- WMnPAs (space group P3m1, No. 156): r2SCAN+rVV10 (remark: not the ground state) magnetic moment per atom 0.60 Bohr magnetons per atom
- Te-I, -1.5% [11-20] uniaxial strain: LDA E_strain 0.804 meV/atom, σ (uniaxial, tension positive) -0.548 GPa
- calcium zirconium titanium oxide (Ca₂ZrTiO₆) (space group Amm2, No. 38), lattice fixed to that of Pb₂ZrTiO₆: TPSS calculated minimum direct energy gap 3.595 eV
- NiAs-type ScTe, (0001) plane strained biaxially by +1%: PBE (remark: without LO-TO splitting) highest phonon wavenumber at q = 0 (without LO–TO splitting) 214 cm^-1
- lead aluminum zirconium oxide (PbAl₂ZrO₆) (space group R32, No. 155): SCAN electron band mass 1.29 mₑ
- Li₃PSeS₃ (space group Ama2, No. 40): PBE energy relative to the Cm ordering 2.685 meV/atom
- tausonite (TiSrO₃), (001) plane strained biaxially by -0.75%: PBEsol cell volume per atom 11.7 Å^3/atom; vs experiment: unstrained TiSrO3 (Pm-3m): volume = 11.85 Å³/atom (diffraction)
- ordered GeS₀.₂₅Se₀.₇₅ (space group Imma, No. 74): PBEsol ρ 5.590 g/cc, cell parameter a 5.507 Å, lattice constant b 5.508 Å, unit cell dimension c 21.92 Å, Ge-site bond length averaged over the 6 nearest neighbours 2.750 Å